Simulation summary

As3LaNi4O12 (space group P1)
functional: r2SCAN meta-GGA
bulk modulus: 87 GPa

NbNi4P4V4 (space group I4/m)
functional: r2SCAN meta-GGA
bulk modulus: 211 GPa

Ag2HgSiS4 (space group Pmn21)
functional: r2SCAN+rVV10
bulk modulus: 64 GPa

Mo15O48SeY16 (space group P-1)
functional: r2SCAN+U
bulk modulus: 175 GPa

InLa5Se4 (space group I4/m)
functional: DFT (PBEsol)
bulk modulus: 68 GPa

CuGeY2 (space group Amm2)
functional: r2SCAN+rVV10
bulk modulus: 80 GPa

monoclinic fergusonite-type HoNbO4
functional: r2SCAN+rVV10
bulk modulus: 165 GPa
measured: bulk modulus 185 GPa (fergusonite, monoclinic, 300 K, high-pressure powder XRD)

Al7CoGd8O24 (space group P-1)
functional: r2SCAN meta-GGA
bulk modulus: 203 GPa

Cr2O8Pt (space group C2/m)
functional: r2SCAN+rVV10
bulk modulus: 38 GPa

L12 Rh3Sc
functional: r2SCAN meta-GGA
bulk modulus: 205 GPa

Br3CaK (space group Pnma)
functional: r2SCAN+rVV10
bulk modulus: 22 GPa

Ge4Hf3Ni4 (space group Immm)
functional: r2SCAN meta-GGA
bulk modulus: 173 GPa

IrOY3 (space group Cmcm)
functional: r2SCAN meta-GGA
bulk modulus: 103 GPa

AlCrW2O8 (space group P2/c)
functional: r2SCAN+U
bulk modulus: 231 GPa

Cl4Cs2Sr (space group I4/mmm)
functional: r2SCAN meta-GGA
bulk modulus: 18 GPa

Na2CdTe2 (space group Ibam)
functional: r2SCAN+rVV10
bulk modulus: 22 GPa